Mg2HgZn3Se6 (P3m1) / PET-OMat-S (machine-learned potential) / G_VRH 19.55 GPa / Young's modulus E in the Hill approximation 51.65 GPa / elastic modulus C11 74.25 GPa / elastic modulus C12 36.94 GPa / elastic modulus C13 30.36 GPa / elastic modulus C33 89.45 GPa
Y₂WN₄ (No. 70) / r²SCAN (remark: without LO-TO splitting) / highest phonon wavenumber at q = 0 (without LO–TO splitting) 938 cm-1
fluorite-type platinum dialuminide, +1.12% shear, axes [001] and [110] / r²SCAN / average nearest-neighbor distance 2.552 Å / shortest center-to-vertex distance in the Al coordination polyhedron 2.552 Å / longest Al bond length in the first coordination shell 2.562 Å
MgHg2STe2 (P3m1) / PET-OMat-S (machine-learned potential) / G_VRH 13.97 GPa / Young's modulus E in the Hill approximation 37.27 GPa / elastic modulus C11 60.92 GPa / elastic modulus C12 28.09 GPa / elastic modulus C13 23.81 GPa / elastic modulus C33 62.85 GPa
CsMgTlF₄ (No. 107) / r²SCAN+D3(BJ) / theoretical Eg^dir 4.862 eV
Zn3Te2Se (Immm) / LDA / theoretical VBM–CBM gap 0.00 eV
rhombohedral BiAlO₃ / HSE06 / theoretical VBM–CBM gap 4.15 eV
wurtzite BP (P63mc) / r²SCAN / mean atomic volume 11.7 Å³/atom; vs experiment: BP (F-43m): volume = 11.68 Å³/atom (diffraction)
Ta₃Mo₅ (No. 5) / PET-OMAD-S (machine-learned potential) / mean atomic volume 16.1 Å³/atom
silver fluoroborate (No. 63) / r²SCAN-L (remark: doubtful: it includes the strain energy of another functional's geometry) / ΔHf -2.34 eV per atom
SnGe3C2 (P3m1), at 7.5 GPa / M06-SX / theoretical VBM–CBM gap 0.00 eV
AuNa₃ (No. 139) / r²SCAN / mean density of states in a window of roughly ±0.4 eV centred on EF 0.280 states/eV per atom / frequency of the highest optical mode at Γ in the computed cell 199.0 cm-1
ordered In₀.₂₅Ga₀.₅Al₀.₂₅Sb (No. 160) / r²SCAN (remark: without LO-TO splitting) / highest phonon wavenumber at q = 0 (without LO–TO splitting) 319 cm-1
InAlSb2 (P-4m2) / DD-RSH-CAM / theoretical Eg^dir 0.891 eV
ordered CdSe₀.₁₂₅Te₀.₈₇₅ (No. 115) / PBEsol / θD from elastic constants 162.7 K
ordered Mg₀.₂₅Cd₀.₂₅Zn₀.₅Te₀.₅Se₀.₅ (No. 5) / PBEsol / theoretical VBM–CBM gap 1.19 eV